Computed values

Mo2 V1 [P21/m]; DFT-PBEsol; volume: 14.5 Å3/atom
Hf2TiGe2 [P4/mbm]; DFT-PBEsol; volume: 17.5 Å3/atom
CaVGe3 [P63/mmc]; PET-OMAD-S (machine-learned potential); volume: 18.1 Å3/atom
ZrSnO4 [I-4m2]; DFT-PBEsol; volume: 14.1 Å3/atom
Fe4 Ni7 Pd1 [P-1]; PET-OMat-S (machine-learned potential); volume: 11.5 Å3/atom
Bi3 Ca4 O14 Sb1 [C2/m]; hybrid DFT (HSE06); volume: 13.8 Å3/atom
Ba2 Cu1 Hg1 O4 [P4/mmm]; DFT (r2SCAN); volume: 18.2 Å3/atom
Al2 Cr1 [I41/amd]; DFT-PBEsol; volume: 14.1 Å3/atom
Ag2 Au2 La1 [I4/mmm]; PET-OMAD-S (machine-learned potential); volume: 21.4 Å3/atom
Ag1 La1 Se3 Sr1 [P21/m]; DFT-PBEsol; volume: 25.8 Å3/atom
Co3 Ni2 [R-3m]; DFT (r2SCAN); volume: 10.7 Å3/atom
Hf1 Pt4 S4 Se6 [C2/m]; r2SCAN+D3(BJ); volume: 21.2 Å3/atom
K4InBr2Cl3 [C2/m]; DFT-PBEsol; volume: 32.4 Å3/atom
Ge1 Pt5 [C2/m]; PET-MAD-S 1.6 (machine-learned potential); volume: 15.4 Å3/atom
N1 O1 Sb1 [Cc]; DFT-PBEsol; volume: 20.1 Å3/atom
O1 Si1 Y1 [R-3m]; MACE-MPA-0 (machine-learned potential); volume: 17.3 Å3/atom
F1 H2 K3 [Immm]; DFT (r2SCAN); volume: 21.0 Å3/atom
Ge2 Pb1 Se3 [Cmcm]; hybrid DFT (HSE06); volume: 25.0 Å3/atom
Ag1 Pd2 Zn6 [P-62m]; SevenNet-0 (machine-learned potential); volume: 15.4 Å3/atom
ordered RbO2I0.25Cl0.75 [Imm2]; DFT (r2SCAN); volume: 20.5 Å3/atom
orthorhombic barium metagermanate; DFT (r2SCAN); volume: 17.1 Å3/atom
Ge7C [P-43m]; DFT (r2SCAN); volume: 19.8 Å3/atom
Mo1 Se5 Te3 V1 W2 [Pm]; r2SCAN+D3(BJ); volume: 22.4 Å3/atom
PtAuGa2 [Pmc21]; DFT-PBEsol; volume: 16.4 Å3/atom
Co3 Ti1 [I4/mmm]; DFT (r2SCAN) (remark: doubtful); volume: 11.8 Å3/atom [expt.: Co3 Ti1 (Pm-3m): volume 11.38 Å³/atom (diffraction)]
In1 La1 Se2 [R-3m]; optPBE-vdW; volume: 32.6 Å3/atom
CsCl-type VMn; DFT-PBEsol; volume: 11.4 Å3/atom [expt.: volume 12.19 Å³/atom (diffraction)]
LaInO3 [P63/mmc]; MACE-MPA-0+D3(BJ) (machine-learned potential); volume: 15.8 Å3/atom [expt.: LaInO3 (Pnma): volume 13.97 Å³/atom (295 K, diffraction)]
Al3 Ce1 In5 Pd2 [Cm]; DFT (r2SCAN); volume: 21.1 Å3/atom
Pd3Sn4 [P-1]; r2SCAN+rVV10; volume: 20.3 Å3/atom
ordered Ba0.5Sr0.5PbO2 [Cmmm]; r2SCAN+rVV10; volume: 18.0 Å3/atom
Ca4GeSe5 [I4]; DFT (r2SCAN); volume: 25.8 Å3/atom